PBEsol gives GeSi7C7Sn (space group P3m1) a calculated band gap of 0.00 eV. PBEsol predicts that KLuS2 (potassium lutetium sulfide) (space group R-3m, no. 166) (at p = 2 GPa) has a calculated band gap of 1.92 eV. In the lab, KLuS2 (R-3m) shows an optical gap of 4.03 eV (at room temperature, by photoluminescence excitation, on Eu-doped single-crystalline platelets). GW (G0W0@PBE) predicts that rutile TiO2 (space group P42/mnm) has a calculated band gap of 3.22 eV. Experiment gives it a band gap of 3.03 eV (rutile, direct forbidden). r2SCAN gives Al8Co2MgCa (space group Cmmm, no. 65) (ε_biax = +2% in the (001) plane, all other strains zero) a calculated band gap of 0.00 eV. HSE06 predicts that MoYSe3 (space group P3m1, no. 156) (+3.6% equibiaxial strain in (0001)) has a calculated band gap of 0.00 eV. HSE06@PBE predicts that Si2GeO6 (space group C222, no. 21) (at p = 10 GPa) has a calculated band gap of 6.89 eV. HSE06@PBE gives GaSe (gallium selenide) (space group C2/m, no. 12) a calculated band gap of 1.37 eV. In experiments on GaSe (P-6m2), the band gap is 1.91 eV (spectroscopic ellipsometry). PBE predicts that NaCu3F7 (space group C2/c) (-4.5% biaxial strain in the (010) plane, other dimensions held) (remark: doubtful: the cells may be in different spin or electronic states, so their differences needn't come from the stated change) has a calculated band gap of 0.42 eV. HSE06@PBE gives ZrSiO4 (zirconium silicate) (space group F-43m, no. 216) a calculated band gap of 6.45 eV. Experiment gives ZrSiO4 (body-centred tetragonal, I41/amd) a band gap of 6.5 eV (approximate). HSE06@PBE predicts that Ga4PNSb2 (space group I-4, no. 82) has a calculated band gap of 1.04 eV. PBEsol gives ZrHf3C2N2 (space group I4/mmm, no. 139) (ε_biax = -2.25% in the (001) plane, all other strains zero) a calculated band gap of 0.00 eV. HSE06@PBE predicts that 2H-gallium phosphide (uniaxially strained by -0.8% along [0001]) has a calculated band gap of 2.08 eV. Experimentally, GaP (wurtzite, P63mc) has a band gap of 2.13 eV (nanostructure, 4 K).